When Mg6In2O in No. 123 is calculated with DFT-LDA (remark: doubtful: the average over energy may be far from the value at the Fermi level itself, and can even change the other way), the density of states within about 0.2 eV of the Fermi energy is 0.303 states/eV per atom.

We ran DFT (PBEsol) on LaAuGa2 in No. 166 and found that its orientationally averaged ρλ figure of merit is 14.60 10⁻¹⁶ Ω m², its ρ_0λ within the basal plane is 12.59 10⁻¹⁶ Ω m², its product of resistivity and electron mean free path along the c direction is 21.44 10⁻¹⁶ Ω m², its Poisson's ratio (Voigt–Reuss–Hill average) is 0.299, its polycrystalline longitudinal sound velocity is 3.830 km s⁻¹ and its S-wave velocity of the polycrystalline material is 2.052 km s⁻¹.

When Al3PAsSb in No. 21 is calculated with DFT (PBEsol) (remark: doubtful), the orientationally averaged electronic relative permittivity ε_r,∞ is 10.18, the average κ_L at 300 K is 24.87 W/(m·K), the direction-averaged lattice contribution to the thermal conductivity at 300 K with every element isotopically pure is 25.13 W/(m·K) and the zero-frequency electronic refractive index (directional average) is 3.190.

We ran r2SCAN meta-GGA on BaCu2SnS3Se in No. 1 and found that its average volume per atom is 24.9 A^3/atom.

We ran HSE06+D3 on S in No. 154 (uniaxial strain ∥ [0001]: +1.5%) and found that its average transverse strain is -0.338 %.

When Na2H2S in No. 15 is calculated with DFT (PBEsol) (remark: without LO-TO splitting), the highest phonon wavenumber at q = 0 (without LO–TO splitting) is 3918 1/cm.

We ran DFT (PBEsol) on Ga4Bi2AsSb in No. 156 and found that its Voigt–Reuss–Hill shear modulus is 24.95 GPa, its polycrystalline Young's modulus (Hill) is 63.88 GPa, its second-order elastic constant C11 is 82.51 GPa, its second-order elastic constant C12 is 35.34 GPa, its second-order elastic constant C13 is 24.32 GPa and its second-order elastic constant C33 is 103.7 GPa.

We ran r2SCAN+D3(BJ) on Al3BP3Sb in Amm2 and found that its effective mass of electrons is 0.35 m_0.

We ran DFT (PBEsol) on CsTlZrF6 in No. 149 and found that its effective mass of electrons is 1.37 m_0.

When Cs4BeBi2 in No. 166 is calculated with r2SCAN meta-GGA, the crystal density is 4.280 g/cm³, the mean NN distance is 3.230 Å, the a is 6.551 Å, the c lattice constant is 30.02 Å and the mean first-shell distance ⟨R⟩ for the Bi site is 2.346 Å.

We ran r2SCAN+SOC on InAl2 in No. 166 and found that its ΔH_f is 0.26 eV atom⁻¹.

We ran DFT (PBEsol) on HfTi2Mg in P4/mmm and found that its average volume per atom is 18.5 A^3/atom.

When Zr4RhGe in I422 is calculated with DFT-LDA, the ΔH_f is -0.68 eV atom⁻¹.

We ran HSE06 hybrid DFT on BaNiPF in No. 129 ((001)-plane biaxial strain: -0.8%) and found that its density of states within about 0.2 eV of the Fermi energy is 0.283 states/eV per atom.

We ran CHGNet 0.3.0+D3(BJ) (machine-learned potential) on SrHfN2 in No. 129 and found that its average volume per atom is 16.5 A^3/atom.

When NbB4 in No. 194 is calculated with r2SCAN meta-GGA, the ΔH_f is -0.23 eV atom⁻¹.

When Gd3ScO in No. 221 is calculated with HSE06 hybrid DFT (remark: not the ground state), the magnetic moment per atom is 4.94 μB per atom.

Experiment gives PdSe2 (orthorhombic puckered pentagonal layered, Pbca) at ambient pressure a highest zone-centre phonon of 271.5 cm⁻¹ (300 K, Raman). We ran HSE06 hybrid DFT on 1T-PdSe2 (under 20 GPa pressure) (remark: without LO-TO splitting) and found that its highest phonon wavenumber at q = 0 (without LO–TO splitting) is 275 1/cm.

Experiment gives HfAl (Cmcm) a formation enthalpy of -79.79 kJ/mol (direct synthesis calorimetry). We ran r2SCAN-L on CrB-type HfAl in No. 63 (remark: doubtful: it includes the strain energy of another functional's geometry) and found that its ΔH_f is -0.44 eV atom⁻¹.

We ran PET-OMat-S (machine-learned potential) on Hg3S2Te in I-4m2 (remark: without LO-TO splitting) and found that its highest phonon wavenumber at q = 0 (without LO–TO splitting) is 227 1/cm.

In experiments on SrGa2S4 (orthorhombic, Fddd), the static permittivity is 14. We ran r2SCAN+D3(BJ)-ATM on SrGa2S4 in I422 and found that its ε_s is 9.3.

When RuNiAl2 in No. 65 is calculated with MACE-MPA-0 (machine-learned potential), the average volume per atom is 12.9 A^3/atom.

When ZrSc2Pt3Pd3In3 in No. 44 is calculated with DFT (PBEsol), the average volume per atom is 17.3 A^3/atom.

We ran LAK on BaLaZn2Ge2 in No. 164 (in the BaLaZn2Si2 lattice) and found that its calculated band gap is 0.00 eV.